Simulation summary

| Formula | Space group | Case | experimental value | Theory | Remark | Result |
|---|---|---|---|---|---|---|
| orthorhombic BaCd(SeO3)2(4 1 0) surface | Pnma | - | - | G₀W₀@r2SCAN, with the vacuum from r2SCAN | about 0.6 eV less on a face of like energy | electron affinity χ at the G_0W_0 level 2.36 eV; G0W0 ionization potential of the most stable surface 8.08 eV |
| BaSiN2 | Cmce | (010) surface | - | G₀W₀@r2SCAN, with the vacuum from r2SCAN | - | electron affinity χ at the G_0W_0 level -1.99 eV; G0W0 ionization potential of the most stable surface 2.62 eV |
| orthorhombic BiInTe(0 0 1) surface | Pnma | - | - | band alignment in G0W0 (on r2SCAN's bands) | - | electron affinity χ at the G_0W_0 level 4.51 eV |
| tetragonal rutile SnO2(1 1 0) surface | - | - | SnO2 (P42/mnm): electron affinity 4.8 eV; SnO2 (rutile, P42/mnm): ionisation energy 8.5 eV | G₀W₀@r2SCAN, with the vacuum from r2SCAN | - | electron affinity χ at the G_0W_0 level 6.27 eV; G0W0 ionization potential of the most stable surface 9.59 eV |
| tetragonal Ag2CdSiS4(0 0 1) surface | I-42m | - | - | band alignment in G0W0 (on r2SCAN's bands) | - | electron affinity χ at the G_0W_0 level 3.86 eV; height of the G0W0 conduction band minimum above the proton reduction level at pH 7 0.16 eV; OER overpotential χ(O₂) supplied by the G₀W₀ valence band edge at pH 7 0.88 eV; lesser of the water reduction and oxidation margins at pH 7 from G_0W_0 band edges of the most stable face 0.16 eV |
| zinc-blende MgTe(1 1 0) surface | - | - | - | G₀W₀@r2SCAN, with the vacuum from r2SCAN | - | electron affinity χ at the G_0W_0 level 3.13 eV; G0W0 ionization potential of the most stable surface 7.26 eV |
| α-LiSiON(0 1 0) surface | - | - | - | G₀W₀@r2SCAN, with the vacuum from r2SCAN | - | electron affinity χ at the G_0W_0 level -0.80 eV; G0W0 ionization potential of the most stable surface 7.53 eV |
| triclinic Na4TeO5(1 -1 1) surface | P-1 | - | - | G₀W₀@r2SCAN, with the vacuum from r2SCAN | - | electron affinity χ at the G_0W_0 level 1.58 eV; G0W0 ionization potential of the most stable surface 6.85 eV |
| monoclinic NaCaSiO3(OH) | P21 | (1 0 -1) slab | - | G₀W₀@r2SCAN, with the vacuum from r2SCAN | - | electron affinity χ at the G_0W_0 level -0.13 eV; G0W0 ionization potential of the most stable surface 7.68 eV |
| rhombohedral Sr6CaHf(BO3)6(11-20) surface | R-3 | - | - | G₀W₀@r2SCAN, with the vacuum from r2SCAN | about 1.2 eV more on a face of like energy | electron affinity χ at the G_0W_0 level -1.51 eV; G0W0 ionization potential of the most stable surface 6.17 eV |
| Ba3(PO4)2 | R-3m | (0001) surface | - | G₀W₀@r2SCAN, with the vacuum from r2SCAN | - | electron affinity χ at the G_0W_0 level -2.10 eV; G0W0 ionization potential of the most stable surface 6.18 eV |
| monoclinic Zn3Ta2O8(1 1 0) surface | C2/c | - | - | band alignment in G0W0 (on r2SCAN's bands) | - | electron affinity χ at the G_0W_0 level 3.04 eV |
| orthorhombic SrGaH5(1 0 1) surface | Pnma | - | - | G₀W₀@r2SCAN, with the vacuum from r2SCAN | - | electron affinity χ at the G_0W_0 level 1.55 eV; G0W0 ionization potential of the most stable surface 7.31 eV |